Calculated properties

crystal	symmetry	functional	volume [Å³/atom]	observed
Cu2GeSb2S6	I-42m	optB86b-vdW	24.1	-
ScTa3N6 (scandium tantalum nitride)	Cm	DFT-r2SCAN	13.5	-
YGa4N5	R3m	DFT-r2SCAN	12.2	-
Ca2RhSi (calcium rhodium silicide)	Cc	DFT-r2SCAN	23.7	-
Au2RuO6 (gold ruthenium oxide)	P42/mnm	DFT-r2SCAN	11.5	-
Au5O(BO3)	C2/c	DFT-r2SCAN	15.7	-
YZnGaO4 (yttrium zinc gallium oxide)	P1	DFT-r2SCAN	12.3	-
indium(III) oxide	P-4m2	r2SCAN+U	14.1	In2O3 (R-3c): volume = 12.61 Å³/atom (diffraction)
Sc2GeTe	R-3m	DFT-r2SCAN	23.4	-
BaSbTe3	P21/c	DFT-r2SCAN	37.1	BaSbTe3 (P212121): volume = 35.51 Å³/atom (diffraction)
Pt2GaSe5F	P-1	r2SCAN+rVV10	20.4	-
Cu3VO6 (copper vanadium oxide)	P-1	DFT-r2SCAN	10.8	-